First-principles data

PET-OMat-S (machine-learned potential) run on Fe₂Pt₃Ni₃ (space group P4̄m2, No. 115) finished: volume = 13.0 Å³/atom
r2SCAN meta-GGA run on PtCu₃ (space group C2/m, No. 12) finished: density of states within about 0.2 eV of the Fermi level = 0.337 states/eV per atom, mean Fermi velocity = 7.187 10⁵ m/s
r2SCAN+D3(BJ) run on SnSSe (space group P3̄m1, No. 164) finished: calculated smallest direct gap = 1.333 eV
DFT (PBE) run on VSeTe, two-dimensional structure, +1.5% in-plane uniaxial strain perpendicular to the shortest lattice vector finished: density of states within about 0.2 eV of the Fermi level = 0.295 states/eV per atom, spin polarisation near the Fermi level = -19.98 %, largest spin moment on one atom = 0.872 μB
DFT (PBE) run on cubic BaZrO3 (space group Pm-3m), +1% biaxial strain in the (111) plane finished: calculated smallest direct gap = 3.263 eV [experimental value: unstrained BaZrO3 (cubic perovskite, Pm-3m): smallest direct gap 4.89 eV (UV-visible transmittance)]
mBJ run on YAlGa2N4 (space group I-4), +1.6% uniaxial strain along [001], other dimensions held finished: electron effective mass = 0.32 m_e
PET-MAD-S 1.6 (machine-learned potential) run on BaSrHf2O6 (space group Fm-3m), -0.5% biaxial strain in the (111) plane finished: volume = 14.2 Å³/atom
DFT (PBE) run on β-cristobalite silicon(IV) oxide (space group Fd3̄m, No. 227), ε_[001] = -2.4%, uniaxial finished: volume = 17.3 Å³/atom [experimental value: unstrained SiO2 (Fd-3m): volume 15.04 Å³/atom (diffraction)]